[DFT-PBEsol] Al4P2AsSb in R3m, +3% biaxial strain in the (0001) plane: atomic volume = 24 Å3/atom
[DFT-PBEsol] ε-tantalum(III) nitride in P-62m, +0.8% equibiaxial strain in (0001): atomic volume = 11 Å3/atom [measured: unstrained TaN (P-62m): volume 11.34 Å³/atom (diffraction)]
[DFT-PBEsol] CoTe5 in P2/m: atomic volume = 27 Å3/atom
[DFT-PBEsol] MgCo2Al3 in P4/mmm: atomic volume = 14 Å3/atom
[WC] Cs2K2BeBi2 in R3m: atomic volume = 46 Å3/atom
[PET-OMat-S (machine-learned potential)] Zr2N in I4_1/amd, +1.5% equibiaxial strain in (001): atomic volume = 17 Å3/atom
[PET-OMat-S (machine-learned potential)] Y2In3Ga3As8 in P3m1: atomic volume = 28 Å3/atom
[DFT-r2SCAN] InAl3N3As in P3m1: atomic volume = 14 Å3/atom
[PET-MAD-S 1.6 (machine-learned potential)] KAlSeS in C2: atomic volume = 32 Å3/atom
[rev-vdW-DF2] SrCu2Te2 in I4/mmm: atomic volume = 25 Å3/atom
[DFT-PBEsol] Mg2Hg2Se3Te in P3m1: atomic volume = 29 Å3/atom
[r2SCAN+SOC] TaPt2Ni in I-4m2: atomic volume = 15 Å3/atom
[MS2] zinc-blende CdTe in F-43m, +1% uniaxial strain along [001]: atomic volume = 34 Å3/atom [measured: unstrained CdTe (F-43m): volume 34.01 Å³/atom (diffraction)]
[PET-OMat-S (machine-learned potential)] zirconium orthogermanate in Pmn2_1: atomic volume = 11 Å3/atom [measured: ZrGeO4 (I41/a): volume 10.41 Å³/atom (diffraction)]
[DFT (LDA)] SrPbBr4 in P2/m: atomic volume = 32 Å3/atom
[PET-OMat-S (machine-learned potential)] ScTiCo2 in I4/mmm: atomic volume = 14 Å3/atom
[BLYP] Sr2Ca2SbBiO in I4mm, -2% uniaxial strain along [001]: atomic volume = 29 Å3/atom
[DFT-r2SCAN] Si3GeC6 in Cm, +1.5% equibiaxial strain in (100): atomic volume = 10 Å3/atom
[AM05] Cd4SnS5 in I4/mmm, P = 0.5 GPa: atomic volume = 21 Å3/atom
[DFT-PBEsol] La6MoS12 in R-3: atomic volume = 25 Å3/atom
[DFT-HSE06] D022 tantalum trialuminide in I4/mmm, -1.5% equibiaxial strain in (100): atomic volume = 15 Å3/atom [measured: unstrained TaAl3 (I4/mmm): volume 15.75 Å³/atom (293 K, diffraction)]
[DFT-r2SCAN] BaSr2Tl3S3Cl3 in Cm, -1% equibiaxial strain in (001): atomic volume = 32 Å3/atom
[DFT-PBEsol] MgZn4SSe4 in I-4m2, -1% uniaxial strain parallel to [001]: atomic volume = 22 Å3/atom
[DFT-r2SCAN] Nb2ZrTiN4 in P3m1: atomic volume = 11 Å3/atom
[PET-OMat-S (machine-learned potential)] Au2CdSiTe4 in I-42m: atomic volume = 32 Å3/atom
[DFT-r2SCAN] calcium disulphide in Immm: atomic volume = 24 Å3/atom
[DFT-PBEsol] tiemannite (mercury(II) selenide): atomic volume = 29 Å3/atom [measured: volume 28.15 Å³/atom (diffraction)]
[CHGNet 0.3.0 (machine-learned potential)] Cu2In in Cmcm, +1.5% equibiaxial strain in (001): atomic volume = 16 Å3/atom
[SevenNet-0 (machine-learned potential)] Ba2ZnF6 in P-3m1, -1.5% uniaxial strain parallel to [0001]: atomic volume = 15 Å3/atom
[DFT-PBEsol] K2SrPb2Se4 in C2/m: atomic volume = 32 Å3/atom
[SevenNet-0 (machine-learned potential)] Ga5P3Sb2 in R3m: atomic volume = 24 Å3/atom
[DFT-HSE06] CrSnO2 in P6_3/mmc: atomic volume = 13 Å3/atom